| crystal | space group | case | theory | remark | result | experimental value |
|---|---|---|---|---|---|---|
| Sc6PtTe2 | No. 189 | - | PBEsol | - | bulk modulus 83 GPa | - |
| PdCuSn (0 0 1) | No. 139 | thickness t = 13.5 Å | PET-MAD-S 1.6 (machine-learned potential) | - | surface energy 0.82 J/m2 | - |
| Hg7Se2Te5 | No. 8 | neutral selenium vacancy (site 1 of 2), 42-atom supercell, elemental reference states | MACE-MPA-0+D3(BJ) (machine-learned potential) | - | formation energy 1.07 eV | - |
| Li3NdBi2 | P-3m1 | - | rMS-RPBEl | - | density of states within about 0.2 eV of the Fermi level 0.890 states/eV per atom; spin polarisation near the Fermi level 92.90 %; largest spin moment on one atom 2.865 μB | - |
| Sn2Ge4Te5S | Pm | - | r2SCAN | doubtful: the gap is so narrow that the bands may be inverted | hole mass (harmonic mean over directions) 0.303 m_e | - |
| ZnSe (zinc monoselenide) | No. 160 | neutral selenium vacancy (site 2 of 4), 32-atom supercell, Se-rich conditions | r2SCAN | - | formation energy 3.99 eV | - |
| ScHfP2 (1 1 0) | No. 141 | thickness t = 5.5 Å | r2SCAN | - | surface energy 1.78 J/m2 | - |
| Hf2Au3 (0 0 1) | No. 129 | thickness t = 14.9 Å | LDA | - | work function 4.10 eV | - |
| Nb4N5 | No. 87 | - | r2SCAN | - | volume 11.3 Å³/atom | volume 11.28 Å³/atom (diffraction) |
| NpO2 | Fm-3m | (110) surface, 9.4 Å film | PBEsol | doubtful | work function 2.93 eV | - |
| Pt2SSe2Te | No. 4 | 2D sheet, 4 layers thick | rVV10 | doubtful: the gap is so narrow that the bands may be inverted | mean electron effective mass 0.70 m_e | - |
| MgAu6In | No. 187 | neutral gold vacancy (site 2 of 2), 24-atom supercell, elemental reference states | r2SCAN-L | doubtful: it includes the strain energy of another functional's geometry | formation energy 0.21 eV | - |
| InBiO4 (0 1 0) | No. 65 | thickness t = 10.6 Å | HSE06 | - | ionization energy 8.52 eV | - |
| Fr2HgF2Cl2 | No. 139 | - | HISS | - | calculated band gap 4.39 eV | - |
| Y2SSe2 | No. 160 | - | rev-vdW-DF2 | - | volume 27.1 Å³/atom | - |
| AgAuS2 | No. 14 | neutral gold vacancy, 32-atom supercell, elemental reference states | rev-vdW-DF2 | doubtful: it includes the strain energy of another functional's geometry | formation energy 2.00 eV | - |